DFT results

With r2SCAN+rVV10, we obtain for cubic Ag1 Br4 Cu3 [Pm$\bar{3}$m, no. 221] (remark: doubtful: it includes the strain energy of another functional's geometry) an energy of mixing from AgBr and CuBr in the Fm-3m structure of 40.22 meV/atom.
With PBEsol, we obtain for altaite (lead monotelluride) a volume of 33 Å³/atom. Measurements on it find a volume of 33.90 Å³/atom (diffraction).
Calculations on InBN2 [P-4m2] with PET-OMat-S (machine-learned potential) (remark: without LO-TO splitting) yield a highest zone-center phonon frequency of 868 cm-1.
With PET-OMAD-S (machine-learned potential), we obtain for NaSnP [P63mc] a volume of 25 Å³/atom.
With PBE, we obtain for B3 zinc monoxide (ε$_{biax}$ = +2% in the (001) plane) a hole mass (harmonic mean over directions) of 0.336 m_e. Experimentally, unstrained ZnO (P63mc) has a hole mass of 0.59 m_e (overall value).
Calculations on 2H-aluminium nitride (ε$_{biax}$ = -1.2% in the (0001) plane) with MEAM (force field) yield an energy relative to the unstrained cell of 3.412 meV/atom and a mean in-plane stress, positive in tension of -4.485 GPa.
With PBE, we obtain for argutite (germanium(IV) oxide) a lowest optical phonon at the zone centre (negative if imaginary) of 147.1 cm⁻¹.
With r2SCAN, we obtain for CaPb2P2 [P-3m1] a formation energy of -0.6 eV/atom.
Calculations on Ta [Im-3m] with optB88-vdW yield a volume of 18 Å³/atom. As measured, it has a volume of 18.06 Å³/atom (diffraction).
Calculations on cubic Hg2 S1 [Pn$\bar{3}$m, no. 224] with r2SCAN (remark: doubtful) yield a density of states within about 0.2 eV of the Fermi level of 0.695 states/eV per atom.
Calculations on trigonal ZnSiN$_{2}$ (zinc silicon nitride) [P3m1, no. 156] ((10$\bar{1}$0) plane strained biaxially by +2%, remaining dimensions unchanged) with HSE06 yield a calculated smallest direct gap of 1.784 eV.
With PBE, we obtain for L11 PtCu [R-3m] (+1.5% uniaxial strain along [0001]) (remark: doubtful) a density of states within about 0.2 eV of the Fermi level of 0.433 states/eV per atom and a uniaxial stress, positive in tension of 3.439 GPa.